cubic In2Si in #225 | DFT (r2SCAN) (remark: doubtful) | near-Fermi-level density of states (DOS, window half-width ≈ 0.2 eV): 0.205 states/eV per atom
orthorhombic Mg2AlSi2 in #71 | DFT (PBEsol) | bulk modulus B: 69 GPa
tetragonal In2GaPBi2 in #119 | MACE-MPA-0 (machine-learned potential) | mean atomic volume: 32.7 A^3/atom
cubic La2Pd2O7 in #227 | DFT (PBEsol) | conduction-band effective mass: 1.08 m_0
rhombohedral Fe3Co2Sn3 in #160, pressure: 3 GPa | PBEsol+DMFT | largest screened d-shell local moment in the paramagnetic phase: 2.504 Bohr magnetons | maximum instantaneous local moment of a d shell: 2.703 Bohr magnetons
hexagonal Ni3Co in #194, ε_biax = -2.4% in the (0001) plane | DFT (PBEsol) | strain perpendicular to the (0001) plane: 1.588 %
D019 MoIr3 | DFT (PBEsol) | mean atomic volume: 14.2 A^3/atom; vs lab value: volume = 14.29 Å³/atom (diffraction)
LiBa4Ta3O12 in Im-3m | DFT (r2SCAN) | mean atomic volume: 13.9 A^3/atom; vs lab value: LiBa4Ta3O12 (P63mc): volume = 13.91 Å³/atom (diffraction)
tetragonal WMnFeGa in #93, pressure: 5 GPa | DFT (PBEsol) | near-Fermi-level density of states (DOS, window half-width ≈ 0.4 eV): 0.586 states/eV per atom
hexagonal BaBi in #187 | AK13 | conduction-band effective mass: 0.14 m_0
tetragonal BaCdPt in #129, ε_biax = +2.4% in the (001) plane | DFT (r2SCAN) | near-Fermi-level density of states (DOS, window half-width ≈ 0.2 eV): 0.246 states/eV per atom | E_strain: 3.996 meV/atom | average in-plane normal stress (+ tensile, − compressive): 0.963 GPa
rhombohedral Co4NiVS8 in #160 | DFT (PBEsol) | ΔHf: -0.65 eV per atom